Simulation summary

intermetallic Hf3Rh2PdAl3 in P-62m, (10-10) face, 18.5 Å thin film
functional: DFT (PBEsol)
work function: 4.2 eV

PtSi in I4/mcm
functional: r2SCAN meta-GGA
volume: 20 Å³ per atom
measured: PtSi (Pnma): volume 14.95 Å³/atom (diffraction)

Ir3PtGe4 in Pm, Ru substituting for Ir (site 1 of 3), 1 in 12
functional: r²SCAN+SOC
density of states within about 0.4 eV of the Fermi level: 0.385 states/eV per atom

La4N2SSe2 in C2/m
functional: GAM
calculated smallest direct gap: 1.176 eV